Simulation summary

SevenNet-0 (machine-learned potential) gives KAg2I3 (space group Cmcm) (remark: without LO-TO splitting) a highest phonon wavenumber at q = 0 (without LO–TO splitting) of 131 cm-1.
PBE predicts that Zr$_3$HfO$_8$ (space group P2) (remark: without LO-TO splitting) has a highest phonon wavenumber at q = 0 (without LO–TO splitting) of 748 cm-1.
PBEsol predicts that perovskite AlTi$_3$N (remark: without LO-TO splitting) has a highest phonon wavenumber at q = 0 (without LO–TO splitting) of 660 cm-1.
Experimentally, unstrained SiO2 (P3221) has a highest zone-centre phonon of 1157 cm⁻¹ (1.5 K, infrared reflectivity fit). PBE gives alpha-quartz SiO2 (space group P3221) (+1% uniaxial strain along [1-100]) (remark: without LO-TO splitting) a highest phonon wavenumber at q = 0 (without LO–TO splitting) of 1131 cm-1.
PBEsol predicts that Ge$_5$Si$_3$ (space group P3m1) (remark: without LO-TO splitting) has a highest phonon wavenumber at q = 0 (without LO–TO splitting) of 473 cm-1.
In the lab, unstrained HfS2 (P-3m1) shows a highest zone-centre phonon of 336 cm⁻¹ (single crystal, Raman scattering). PBE+D3(BJ) predicts that 1T-hafnium disulphide (space group P$\bar{3}$m1) (+1.6% (0001) biaxial strain) (remark: without LO-TO splitting) has a highest phonon wavenumber at q = 0 (without LO–TO splitting) of 324 cm-1.
rev-vdW-DF2 predicts that magnesium metastannate (MgSnO$_3$) (space group R3m) (-2% (0001) biaxial strain) (remark: without LO-TO splitting) has a highest phonon wavenumber at q = 0 (without LO–TO splitting) of 764 cm-1.
PBEsol predicts that hexagonal hafnium diboride (under an applied pressure of 12 GPa) (remark: without LO-TO splitting) has a highest phonon wavenumber at q = 0 (without LO–TO splitting) of 869 cm-1.
r2SCAN predicts that NbCaO$_3$ (space group Pm$\bar{3}$m) (under an applied pressure of 20 GPa) (remark: without LO-TO splitting) has a highest phonon wavenumber at q = 0 (without LO–TO splitting) of 794 cm-1.
WC gives Sn$_2$InAu (space group P$\bar{3}$m1) (remark: without LO-TO splitting) a highest phonon wavenumber at q = 0 (without LO–TO splitting) of 140 cm-1.
SevenNet-l3i5 (machine-learned potential) predicts that AlTa$_4$Te$_8$ (space group F$\bar{4}$3m) (remark: without LO-TO splitting) has a highest phonon wavenumber at q = 0 (without LO–TO splitting) of 278 cm-1.
LDA gives GaInPAs (space group Pmm2) (+0.75% (001) biaxial strain) (remark: without LO-TO splitting) a highest phonon wavenumber at q = 0 (without LO–TO splitting) of 325 cm-1.
Experimentally, unstrained C (diamond, Fd-3m) has a highest zone-centre phonon of 1332 cm⁻¹ (single crystal, T2g, Raman). non-SCC DFTB (tight binding) gives cubic diamond (carbon) (under uniaxial strain of -2% in the [001] direction) (remark: without LO-TO splitting) a highest phonon wavenumber at q = 0 (without LO–TO splitting) of 1409 cm-1.
Measurements on unstrained LuH2 (Fm-3m) find a highest zone-centre phonon of 1200 cm⁻¹ (powder, Raman spectroscopy). r2SCAN gives fluorite-type LuH2 (space group Fm-3m) (-1% biaxial strain in the (111) plane) (remark: without LO-TO splitting) a highest phonon wavenumber at q = 0 (without LO–TO splitting) of 1248 cm-1.
As measured, Si (Fd-3m) has a highest zone-centre phonon of 521 cm⁻¹ (at room temperature, by Raman spectroscopy). PBE gives elemental silicon (Si) (remark: without LO-TO splitting) a highest phonon wavenumber at q = 0 (without LO–TO splitting) of 502 cm-1.
As measured, unstrained MnF2 (rutile, P42/mnm) has a highest zone-centre phonon of 476 cm⁻¹ (single crystal, 298 K, B2g, highest Raman-active mode; infrared modes not listed, Raman scattering). PW91 predicts that rutile manganese difluoride (under biaxial strain of +3.6% in the (001) plane, other dimensions fixed) (remark: not the ground state; without LO-TO splitting) has a highest phonon wavenumber at q = 0 (without LO–TO splitting) of 417 cm-1.
PBEsol gives AgNaCl$_2$ (space group P4/mmm) (remark: without LO-TO splitting) a highest phonon wavenumber at q = 0 (without LO–TO splitting) of 214 cm-1.
PET-OMAD-S (machine-learned potential) predicts that Pb$_2$Ge$_3$Si$_3$ (space group Cm) (remark: without LO-TO splitting) has a highest phonon wavenumber at q = 0 (without LO–TO splitting) of 442 cm-1.
PET-OMat-S (machine-learned potential) predicts that Nb2CN (space group P-3m1) (-1% biaxial strain in the (0001) plane) (remark: without LO-TO splitting) has a highest phonon wavenumber at q = 0 (without LO–TO splitting) of 694 cm-1.
PBE+D3(BJ) gives hafnium(IV) selenide (HfSe$_2$) (space group P$\bar{3}$m1) (lattice fixed to that of HfS$_2$) (remark: without LO-TO splitting) a highest phonon wavenumber at q = 0 (without LO–TO splitting) of 239 cm-1.
Measurements on unstrained ZrSiO4 (zircon, tetragonal, I41/amd) find a highest zone-centre phonon of 1008 cm⁻¹ (Raman spectroscopy). PBEsol predicts that zirconium orthosilicate (ZrSiO$_4$) (space group F$\bar{4}$3m) (under biaxial strain of -1.5% in the (110) plane, other dimensions fixed) (remark: without LO-TO splitting) has a highest phonon wavenumber at q = 0 (without LO–TO splitting) of 1092 cm-1.
optB88-vdW gives HfZrO$_4$ (space group P$\bar{4}$m2) (remark: without LO-TO splitting) a highest phonon wavenumber at q = 0 (without LO–TO splitting) of 642 cm-1.
PET-OMat-S (machine-learned potential) gives WVHf$_3$C$_5$ (space group R3m) (remark: without LO-TO splitting) a highest phonon wavenumber at q = 0 (without LO–TO splitting) of 681 cm-1.
PET-OMAD-S+D3(BJ) (machine-learned potential) predicts that zinc tin nitride (ZnSnN$_2$) (space group P3m1) (remark: without LO-TO splitting) has a highest phonon wavenumber at q = 0 (without LO–TO splitting) of 633 cm-1.